DFT results

We ran WC on rhombohedral gallium phosphide (space group R-3m) (biaxial ε_∥ = +0.75%, (0001) plane) and found that its computed band gap is 0.75 eV. Experimentally, unstrained GaP (cubic, F-43m) has a band gap of 2.26 eV (300 K).
We ran PBE on orthorhombic FeCo₂Ni₄Au (space group Pmm2) (ε_biax = +2% in the (100) plane, all other strains zero) and found that its net magnetic moment μ is 1.08 μB/atom.
We ran r²SCAN+D3(BJ)-ATM on BCT-zinc oxide and found that its average volume per atom is 12.3 Å^3/atom. In the lab, ZnO (P63mc) shows a volume of 11.80 Å³/atom (diffraction).
When tetragonal CoRuAl₂ (space group P4/mmm) is calculated with PBEsol (remark: without LO-TO splitting), the top zone-centre optical mode is 387 cm^-1.
We ran EAM (force field) on cubic gold (space group Fm-3m) and found that its K_0 is 167 GPa. In experiments on Au (Fm-3m), the bulk modulus is 173.2 GPa (300 K).
When tetragonal PtCo₂Al₆ (space group P4/mmm) (4 GPa) is calculated with PBE, the ΔV/V_0 is -3.016 %.
When tetragonal Sr₂RuSnO₆ (space group I4/m) is calculated with HSE03 (remark: not the ground state), the net magnetic moment μ is 0.20 μB/atom.
When zinc-blende GaAs (space group F-43m) (-1.5% uniaxial strain along [111]) is calculated with GW (G0W0 from PBE), the computed lowest direct band-gap energy E_dir is 0.523 eV. Experiment gives unstrained GaAs (F-43m) a band gap of 1.42 eV (300 K).
We ran HSE06 on orthorhombic titanium orthosilicate (space group Cmmm) and found that its computed band gap is 2.65 eV.
When monoclinic Sn₂HfGeSi₂N₈ (space group Pm) (biaxial ε_∥ = -1.6%, (001) plane) is calculated with PET-OMAD-S (machine-learned potential), the average volume per atom is 13.3 Å^3/atom.
When rhombohedral GaInO₃ (space group R3c) (biaxial ε_∥ = +3%, (0001) plane) is calculated with WC, the electron effective mass is 0.13 m₀.
We ran LDA on Ge2Ga2Te5 (space group P-3m1) and found that its ΔE_f is -0.13 eV/atom.
We ran r2SCAN on cubic CaTiO3 (space group Pm-3m) and found that its crystallographic density D_x is 3.930 g/cc, its avg. NN distance r_NN is 2.089 angstrom, its a is 3.858 angstrom and its mean bond length between the Ti site and its 6 nearest neighbours is 1.929 angstrom. In the lab, it shows a = 3.81 Å (perovskite (E2_1), indexed as cubic perovskite type). In the lab, CaTiO3 (perovskite, Pnma) shows a density of 3.98 g/cm³.
When tetragonal HgPbTe₂ (space group P4/mmm) is calculated with PBEsol (remark: without LO-TO splitting), the top zone-centre optical mode is 103 cm^-1.
When Hf2ZrS2Se4 (space group Cm) (at 8 GPa) is calculated with SCAN (remark: doubtful: the gap is so narrow that the bands may be crossed or inverted), the computed lowest direct band-gap energy E_dir is 0.457 eV.
We ran PBE+D3 on rock-salt LaP (space group Fm-3m) and found that its average volume per atom is 27.2 Å^3/atom. In experiments on it, the volume is 27.18 Å³/atom (diffraction).
When face-centered cubic cobalt is calculated with MEAM (force field), the average volume per atom is 11.1 Å^3/atom. When Co (Fm-3m) is measured, the volume is 11.13 Å³/atom (291 K, diffraction).
We ran PET-OMat-S (machine-learned potential) on orthorhombic Fe₃CoPt₄Ag₄ (space group Pmm2) and found that its ΔE_f is 0.07 eV/atom.
When GeSi2 (space group P3m1) (+1% uniaxial strain along [0001]) is calculated with GW (G0W0 from PBE), the computed lowest direct band-gap energy E_dir is 1.798 eV.
We ran LDA on orthorhombic SiSn₂GeO₈ (space group Cmm2) and found that its ΔE_f is -2.23 eV/atom.
We ran PBE on CuAu-ordered Ga₂PAs (space group P-4m2) (biaxial ε_∥ = -2%, (001) plane) and found that its average volume per atom is 22.1 Å^3/atom.
When trigonal TaZrN₂ (space group P3m1) is calculated with PBE, the density of states within about 0.2 eV of the Fermi energy is 0.715 states/eV per atom and the average electron speed at the Fermi level is 2.898 10⁵ m/s.
When fcc indium is calculated with r2SCAN, the average volume per atom is 26.4 Å^3/atom. When In (I4/mmm) is measured, the volume is 26.02 Å³/atom (diffraction).
When tetragonal Mn₆AlGe (space group P4/mmm) is calculated with PBE (remark: not the ground state), the net magnetic moment μ is 1.29 μB/atom.
When tetragonal Sr₂FeTaO₆ (space group P4/mmm) (+1.6% uniaxial strain parallel to [100]) is calculated with PBEsol, the density of states within about 0.2 eV of the Fermi energy is 0.281 states/eV per atom, the spin polarization near the Fermi level is -43.14 % and the maximum local spin moment is 3.024 Bohr magnetons.
We ran SCAN on cubic GeSn₅N₈ (space group F-43m) (-3% uniaxial strain parallel to [001]) (remark: doubtful) and found that its orientationally averaged effective hole mass (harmonic average) is 0.747 m₀.
We ran WC on Fe2Ir3PdNi2 (space group Pmm2) (remark: not the ground state) and found that its net magnetic moment μ is 0.93 μB/atom.
When rhombohedral MgCd₃S₃Se (space group R3m) is calculated with PET-OMat-S (machine-learned potential), the average volume per atom is 26.3 Å^3/atom.
When hexagonal HfWN₂ (space group P-6) (biaxial ε_∥ = +1.5%, (0001) plane) is calculated with r2SCAN, the a is 5.309 angstrom, the unit cell dimension c is 5.787 angstrom, the crystallographic density D_x is 13.77 g/cc, the avg. NN distance r_NN is 2.110 angstrom, the shortest W nearest-neighbour distance is 2.029 angstrom and the d_max from W to its first coordination shell is 2.160 angstrom.
We ran PBEsol on a freestanding sheet of W₂S₃Se (fixed Ti₂S₃Se cell) (remark: doubtful) and found that its ionization potential is 5.20 eV.
When trigonal MnRuCo₂Pb₂ (space group P-3m1) (+0.75% uniaxial strain parallel to [1-100]) is calculated with PBEsol, the net magnetic moment μ is 0.93 μB/atom.
When cubic Cs₂AgYF₆ (space group Fm-3m) is calculated with LDA, the computed lowest direct band-gap energy E_dir is 3.284 eV.